HfTiSe2Te2 [P3m1]
functional: r2SCAN+D3(BJ)
lattice parameter a: 3.759 Å
unit-cell edge length c: 12.86 Å
density ρ: 6.747 g/cc
nearest-neighbor distance averaged over all atoms: 2.676 Å
smallest first-neighbour distance of selenium: 2.555 Å
maximum first-shell bond length around selenium: 2.640 Å

GdNi5 [P6/mmm]
functional: DFT-PBEsol
lattice parameter a: 4.825 Å
unit-cell edge length c: 3.901 Å
density ρ: 9.517 g/cc
nearest-neighbor distance averaged over all atoms: 2.461 Å
smallest first-neighbour distance of nickel: 2.397 Å
maximum first-shell bond length around nickel: 2.413 Å
observed: a = 4.914, c = 3.968 Å (powder X-ray diffraction), density = 9.07 g/cm³ (CaCu5 type, X-ray density from lattice constants)

ZrTi3O8 [C2/m], +2% biaxial strain in the (001) plane
functional: DFT (LDA)
lattice parameter a: 9.375 Å
b: 6.132 Å
unit-cell edge length c: 4.511 Å
density ρ: 4.646 g/cc
nearest-neighbor distance averaged over all atoms: 1.960 Å
smallest first-neighbour distance of zirconium: 2.062 Å

skutterudite LaOs4P12
functional: DFT-PBEsol
lattice parameter a: 8.072 Å
density ρ: 8.030 g/cc
nearest-neighbor distance averaged over all atoms: 2.364 Å
observed: a = 8.084 Å (filled skutterudite)

SiSn [Cm]
functional: DFT-PBEsol
lattice parameter a: 13.98 Å
b: 4.195 Å
unit-cell edge length c: 5.997 Å
density ρ: 4.585 g/cc
nearest-neighbor distance averaged over all atoms: 2.484 Å
cell angle beta (conventional cell): 114.9 °

TiNb2TaC4 [P2/m], +1.5% uniaxial strain along [100]
functional: DFT-r2SCAN
lattice parameter a: 5.521 Å
b: 3.132 Å
unit-cell edge length c: 5.436 Å
density ρ: 8.682 g/cc
nearest-neighbor distance averaged over all atoms: 2.216 Å
smallest first-neighbour distance of niobium: 2.231 Å

Pb2ZrSnO6 [P4/mmm]
functional: DFT-PBE
lattice parameter a: 5.859 Å
unit-cell edge length c: 4.180 Å
density ρ: 8.335 g/cc
nearest-neighbor distance averaged over all atoms: 2.242 Å

Zr3Ta5C8 [R-3m]
functional: DFT-PBEsol
lattice parameter a: 3.193 Å
unit-cell edge length c: 62.81 Å
density ρ: 11.45 g/cc
nearest-neighbor distance averaged over all atoms: 2.244 Å
smallest first-neighbour distance of tantalum: 2.227 Å
maximum first-shell bond length around tantalum: 2.236 Å

GaAlN2 [Pmn21], +0.8% biaxial strain in the (001) plane
functional: DFT-PBE
lattice parameter a: 3.197 Å
b: 5.539 Å
unit-cell edge length c: 5.117 Å
density ρ: 4.571 g/cc
nearest-neighbor distance averaged over all atoms: 1.924 Å
smallest first-neighbour distance of gallium: 1.966 Å

CrMoO6, sheet
functional: DFT-r2SCAN
lattice parameter a: 3.526 Å
b: 3.991 Å
nearest-neighbor distance averaged over all atoms: 1.702 Å
distance between the outermost atomic planes: 6.048 Å
smallest first-neighbour distance of chromium: 1.578 Å
maximum first-shell bond length around chromium: 1.599 Å

Ga3Al2Sb5 [R3m]
functional: DFT-PBEsol
lattice parameter a: 4.335 Å
unit-cell edge length c: 53.07 Å
density ρ: 5.029 g/cc
nearest-neighbor distance averaged over all atoms: 2.651 Å

BaSrTi2O6 [Amm2], -0.5% uniaxial strain along [100]
functional: DFT-PBEsol
lattice parameter a: 7.805 Å
b: 5.597 Å
unit-cell edge length c: 5.613 Å
density ρ: 5.644 g/cc
nearest-neighbor distance averaged over all atoms: 2.059 Å
smallest first-neighbour distance of barium: 2.744 Å

EuGaBi4 [Pnma]
functional: PBE+U
lattice parameter a: 10.29 Å
b: 4.572 Å
unit-cell edge length c: 17.08 Å

Ni3CuIn2 [P-6m2], at 12 GPa
functional: DFT-PBEsol
lattice parameter a: 4.178 Å
unit-cell edge length c: 5.088 Å
density ρ: 10.13 g/cc
nearest-neighbor distance averaged over all atoms: 2.452 Å

YMnNi [Pnma]
functional: DFT-PBE
lattice parameter a: 6.704 Å
b: 4.135 Å
unit-cell edge length c: 7.752 Å

NbWC [P3m1], +0.5% uniaxial strain along [11-20]
functional: DFT-PBEsol
lattice parameter a: 3.080 Å
unit-cell edge length c: 4.748 Å
density ρ: 12.26 g/cc
nearest-neighbor distance averaged over all atoms: 2.131 Å
smallest first-neighbour distance of niobium: 2.166 Å
maximum first-shell bond length around niobium: 2.170 Å

In4TeSeS2 [P3m1]
functional: PBE+D3(BJ)
lattice parameter a: 4.036 Å
unit-cell edge length c: 16.57 Å
density ρ: 5.186 g/cc
nearest-neighbor distance averaged over all atoms: 2.649 Å

Sn3Se4S2, free-standing 2D crystal, -1% uniaxial strain in its plane, at right angles to a shortest lattice vector
functional: DFT-r2SCAN
lattice parameter a: 6.563 Å
b: 11.23 Å
nearest-neighbor distance averaged over all atoms: 2.632 Å
distance between the outermost atomic planes: 3.191 Å
smallest first-neighbour distance of sulfur: 2.575 Å
maximum first-shell bond length around sulfur: 2.609 Å

In4Al3P3As4 [R3m], -0.5% biaxial strain in the (0001) plane
functional: DFT-PBEsol
lattice parameter a: 4.096 Å
unit-cell edge length c: 70.83 Å
density ρ: 4.515 g/cc
nearest-neighbor distance averaged over all atoms: 2.464 Å
smallest first-neighbour distance of arsenic: 2.487 Å
maximum first-shell bond length around arsenic: 2.633 Å

Sn6MgZnO8, sheet
functional: DFT-PBEsol
remark: doubtful
lattice parameter a: 7.651 Å
b: 15.28 Å

Pb5SnS4Se2 [C2/m]
functional: DFT-PBE
lattice parameter a: 22.23 Å
b: 4.281 Å
unit-cell edge length c: 7.412 Å
density ρ: 7.196 g/cc
nearest-neighbor distance averaged over all atoms: 2.999 Å
cell angle beta (conventional cell): 109.5 °

GeScSbTe4 [R3m], +0.8% biaxial strain in the (0001) plane
functional: rev-vdW-DF2
lattice parameter a: 4.220 Å
unit-cell edge length c: 41.14 Å
density ρ: 5.887 g/cc
nearest-neighbor distance averaged over all atoms: 2.921 Å
smallest first-neighbour distance of tellurium: 2.845 Å
maximum first-shell bond length around tellurium: 3.303 Å

InGa5N6 [R3], +0.8% biaxial strain in the (11-20) plane
functional: DFT-PBE
lattice parameter a: 5.709 Å
unit-cell edge length c: 16.12 Å
density ρ: 6.033 g/cc
nearest-neighbor distance averaged over all atoms: 1.989 Å
smallest first-neighbour distance of indium: 2.149 Å
maximum first-shell bond length around indium: 2.156 Å

GaAl2Sb3 [I-4m2]
functional: DFT-r2SCAN
lattice parameter a: 4.367 Å
unit-cell edge length c: 18.47 Å
density ρ: 4.611 g/cc
nearest-neighbor distance averaged over all atoms: 2.670 Å